TiV2NbSi8 in Pmm2, No. 25, -1% (001) biaxial strain; PET-OMat-S (machine-learned potential); E_strain: 2.892 meV/atom; average of the two in-plane principal stresses (tension taken as positive): -3.380 GPa
ellisite (Tl3AsS3) in R3m; r²SCAN; lattice constant a: 9.700 angstrom; c-axis length: 7.108 angstrom; crystal density: 6.745 g cm⁻³; average nearest-neighbor distance: 2.596 angstrom; vs measured: a = 9.571, c = 6.989 Å (single crystal, single-crystal diffraction), density 7.1 g/cm³ (ellisite, synthetic)
PbF2, isolated sheet; PET-OMAD-S (machine-learned potential); frequency of the lowest Γ-point optical mode (negative values denote imaginary frequencies): 97.89 1/cm
W2Se3Te in P3m1, -0.5% biaxial strain in the (0001) plane; rev-vdW-DF2; mean atomic volume: 21.6 Å³/atom
Ag3Sb in Pmm2, No. 25, uniaxial [100] strain of +1.6%; LDA; average DOS within approximately ±0.2 eV of the Fermi level: 0.267 states/eV per atom; average v_F: 9.439 10⁵ m/s; E_strain: 1.085 meV/atom; tension-positive uniaxial stress: 0.949 GPa
Mg7ZnO8 in P2/m, No. 10; PBE; harmonic mean of the directional hole effective masses: 2.507 m_e
YIn2GaO6 in R3, No. 146, in the unit cell of BiIn2GaO6; r²SCAN; calculated smallest direct gap: 2.812 eV
B2 TiCu in Pm-3m; PBE (remark: doubtful); maximum site-projected spin moment: 0.610 μB; Hill-averaged Poisson ratio: 0.345; longitudinal wave velocity of the polycrystalline aggregate: 5.455 km s⁻¹; S-wave velocity of the polycrystalline material: 2.656 km s⁻¹; Debye characteristic temperature from elastic data: 362.8 K; vs measured: Cu0.5Ti0.5 (alloy, amorphous): Debye temperature 326 K (calorimetric, melt-spun ribbon, from low-temperature T^3 term, pulse calorimetry); TiCu (amorphous): Poisson's ratio 0.36 (293 K)
FeNiB2 in Imma, No. 74; PBEsol; maximum first-shell B–neighbour separation r_max: 2.155 angstrom
NbWS4, sheet; LDA; average DOS within approximately ±0.2 eV of the Fermi level: 0.459 states/eV per atom
MnCdTe2 in R3m, No. 160, NSP calculation; PBEsol; lattice constant a: 4.238 angstrom; c-axis length: 21.21 angstrom; crystal density: 6.381 g cm⁻³; average nearest-neighbor distance: 2.545 angstrom
HfZrO4 in P-4m2, No. 115; PBE; C11: 350.6 GPa; C12: 220.6 GPa; C13: 55.05 GPa; C33: 264.1 GPa; C44: -2.76 GPa